* Cs2Cr2P2O7 in Imm2, no. 44: PBE+U magnetic moment per atom 0.46 μB per atom
* Mn-Fe-Co-Pt compound MnFeCo3Pt3 in Pmmm, no. 47: r2SCAN+rVV10 magnetic moment per atom 1.61 μB per atom
* bcc elemental iron: DFT-PBE magnetic moment per atom 2.24 μB per atom [measured: saturation moment per atom 2.2 μB (bcc)]
* Ca2VSeO6 in I4/m, no. 87: DFT (r2SCAN) magnetic moment per atom 0.00 μB per atom
* nickel hexathiohypodiphosphate in C2/m, no. 12, (001) in-plane biaxial strain of -0.75%: rVV10 magnetic moment per atom 0.00 μB per atom
* molybdenum titanium vanadium oxide (Mo2TiVO8) in Pmmm, no. 47: DFT-PBE magnetic moment per atom 0.27 μB per atom
* Fe2PtNi in Cmmm: DFT-PBEsol magnetic moment per atom 1.65 μB per atom
* rubidium iron cobalt fluoride (Rb2FeCoF6) in Fm-3m, no. 225: PBE+U magnetic moment per atom 0.70 μB per atom
* manganese cobalt nickel germanide (MnCoNiGe) in F-43m, no. 216: DFT-PBE magnetic moment per atom 1.17 μB per atom [measured: MnCoNiGe (alloy, Fm-3m): saturation moment per atom 1.025 μB (5 K, magnetisation isotherm to 50 kOe)]
* spinel dicobalt titanate in Fd-3m, no. 227: DFT (LDA) magnetic moment per atom 0.29 μB per atom
* 2H-barium cobaltate in P6_3/mmc, no. 194, (0001) in-plane biaxial strain of -1%: DFT-PBEsol magnetic moment per atom 0.20 μB per atom
* lithium silver nickel fluoride (LiAgNiF4) in P4_122, no. 91: PBE+U magnetic moment per atom 0.29 μB per atom